{"formula": "HfAu", "sg": "Pm-3m", "xc": "PET-OMat-S (machine-learned potential)", "V/N [A^3/atom]": 19.6}
{"formula": "FeCoNi", "sg": "Amm2", "case": "+3% biaxial strain in the (001) plane, other dimensions held", "xc": "PBEsol", "mean density of states in a window of roughly ±0.2 eV centred on EF [states/eV per atom]": 0.942, "electron spin polarization in an energy window around EF [%]": -65.68, "largest on-site spin moment [Bohr magnetons]": 2.529, "average in-plane stress (tensile positive) [GPa]": 12.19}
{"formula": "CsCNS", "sg": "Pnma", "case": "+1.2% shear strain between [010] and [001]", "xc": "PBEsol+D3(BJ)", "shear stress τ [GPa]": 0.028}
{"formula": "Sr3AlAs3", "sg": "Cmce", "xc": "r2SCAN", "V/N [A^3/atom]": 28.9, "experiment": "volume = 28.48 Å³/atom (200 K, diffraction)"}
{"formula": "ordered WS0.75Se1.25", "sg": "P3m1", "case": "P3m1 order with 15% unlike pairs", "xc": "HSE06@PBE", "calculated band-gap energy [eV]": 0.85}
{"formula": "Mn3SnP", "sg": "R-3m", "xc": "LDA", "remark": "doubtful: it includes the strain energy of another functional's geometry", "formation energy from the elements [eV atom⁻¹]": 0.28}
{"formula": "Hf2SiN4", "sg": "I-42d", "xc": "PBE", "calculated minimum direct energy gap [eV]": 1.722}
{"formula": "2H-copper gallium oxide", "sg": "P63/mmc", "xc": "PBE+D4", "V/N [A^3/atom]": 11.2, "experiment": "CuGaO2 (R-3m): volume = 11.32 Å³/atom (diffraction)"}
{"formula": "CuZr", "sg": "Pm-3m", "case": "+0.5% uniaxial strain along [110]", "xc": "r2SCAN", "V/N [A^3/atom]": 17.3}
{"formula": "ordered Mo0.5W0.5Te2", "sg": "P-6m2", "xc": "rVV10", "remark": "doubtful", "harmonic mean of the directional hole effective masses [m_e]": 1.371}
{"formula": "TiNbSi4", "sg": "Amm2", "xc": "revTPSS", "mean density of states in a window of roughly ±0.2 eV centred on EF [states/eV per atom]": 0.405}
{"formula": "Al2TaNbO8", "sg": "Cm", "case": "-1% biaxial strain in the (010) plane", "xc": "PBE", "V/N [A^3/atom]": 11.9}
{"formula": "YGaO3", "sg": "R-3c", "xc": "PBE", "V/N [A^3/atom]": 11.4}
{"formula": "Mg2LaPd9", "sg": "R-3m", "xc": "PBEsol", "mean density of states in a window of roughly ±0.4 eV centred on EF [states/eV per atom]": 0.648}
{"formula": "Sn2CGe", "sg": "Pmn21", "xc": "PBE+D3", "remark": "doubtful: it includes the strain energy of another functional's geometry", "formation energy from the elements [eV atom⁻¹]": 0.57}
{"formula": "CoFe", "sg": "Imma", "case": "started as Imma", "xc": "PBE", "lattice parameter a [Å]": 2.831, "b lattice parameter [Å]": 4.017, "c [Å]": 8.065, "D_calc [g/cm³]": 8.313, "average nearest-neighbor distance ⟨dNN⟩ [Å]": 2.451, "closest interatomic contact involving cobalt [Å]": 2.451, "experiment": "CoFe (phase not stated): density = 8031 kg/m³, or 8.031 g/cm³"}
{"formula": "Mo4FeCoB4", "sg": "P4/m", "case": "-2% biaxial strain in the (110) plane", "xc": "PBE", "V/N [A^3/atom]": 10.2}
{"formula": "Li2TlAl", "sg": "Fm-3m", "xc": "PET-MAD-S 1.6 (machine-learned potential)", "V/N [A^3/atom]": 17.7}
{"formula": "ordered In0.75Ga0.25P", "sg": "Cmmm", "xc": "WC", "remark": "doubtful: it includes the strain energy of another functional's geometry", "formation energy from the elements [eV atom⁻¹]": -0.03}
{"formula": "GeTi5C5Sn", "sg": "Cm", "xc": "PBEsol", "calculated band-gap energy [eV]": 0.00}
{"formula": "MgPbGe2N4", "sg": "Cm", "xc": "LDA", "remark": "doubtful: it includes the strain energy of another functional's geometry", "formation energy from the elements [eV atom⁻¹]": -0.38}
{"formula": "W2Mo5", "sg": "C2/m", "xc": "WC", "mean density of states in a window of roughly ±0.2 eV centred on EF [states/eV per atom]": 0.575}
{"formula": "ordered ZnSe0.5Te0.5", "sg": "Pmc21", "xc": "HSE06", "calculated band-gap energy [eV]": 1.96, "experiment": "ZnSe0.5Te0.5 (alloy, F-43m): band gap = 2.3 eV"}
{"formula": "Ga3Al3N5P", "sg": "P3m1", "xc": "PET-OMat-S (machine-learned potential)", "formation energy from the elements [eV atom⁻¹]": -0.79}
{"formula": "In2GaAlP4", "sg": "Cm", "xc": "r2SCAN", "D_calc [g/cm³]": 4.098, "average nearest-neighbor distance ⟨dNN⟩ [Å]": 2.408, "lattice parameter a [Å]": 13.29, "b lattice parameter [Å]": 4.003, "c [Å]": 6.966, "conventional unit-cell parameter β [degrees]": 99.88}
{"formula": "MnCoPd2", "sg": "Pmmm", "xc": "PBE", "mean density of states in a window of roughly ±0.4 eV centred on EF [states/eV per atom]": 1.080, "largest on-site spin moment [Bohr magnetons]": 3.713}
{"formula": "ordered Hf0.75Zr0.25O2", "sg": "P-42m", "case": "+1% biaxial strain in the (001) plane", "xc": "PBEsol", "remark": "doubtful", "minimum first-shell distance around O [Å]": 2.055}
{"formula": "α-lead fluoride", "case": "+1% biaxial strain in the (010) plane", "xc": "r2SCAN", "remark": "without LO-TO splitting", "ω_max(Γ) [cm-1]": 356, "experiment": "unstrained PbF2 (Fm-3m): highest zone-centre phonon = 257 cm⁻¹ (300 K, Raman scattering)"}
{"formula": "Cs2LiLuCl6", "sg": "R-3m", "xc": "LDA", "V/N [A^3/atom]": 25.9}
{"formula": "BaZr3O6", "sg": "R32", "xc": "PET-MAD-S 1.6+D3(BJ) (machine-learned potential)", "V/N [A^3/atom]": 13.6}
{"formula": "BaSrHfSnO6", "sg": "Pmmm", "xc": "PBE", "remark": "doubtful", "harmonic mean of the directional hole effective masses [m_e]": 1.197}
{"formula": "gallium arsenide (GaAs)", "case": "-3% uniaxial strain along [001], other dimensions held", "xc": "PBE", "average nearest-neighbor distance ⟨dNN⟩ [Å]": 2.473, "minimum first-shell distance around Ga [Å]": 2.473, "maximum first-shell Ga–neighbour separation r_max [Å]": 2.473}